Crystal  Space group  System  Method  Cell volume per atom [A^3/atom]  experiment
Hg2SeTe  No. 115  -  WC  32  -
Ti4CrFe2Ir  No. 160  -  SevenNet-0 (machine-learned potential)  14  -
Al2AsSb  F-43m  -1.5% biaxial strain in the (001) plane  GGA-PBEsol  26  -
Ir4GeSi  P-6m2  -  PET-OMat-S (machine-learned potential)  14  -
paraelectric LiNbO3  -  +1% biaxial strain in the (0001) plane  GGA-PBE  11  unstrained LiNbO3 (R-3c): volume 10.29 Å³/atom (diffraction)
GeSi2O6  No. 21  +1.6% biaxial strain in the (010) plane  PET-OMAD-S (machine-learned potential)  15  -
cubic CsCaBr3  -  -  CHGNet 0.3.0 (machine-learned potential)  39  -
PdCuIn  No. 156  -  DFT-LDA  15  -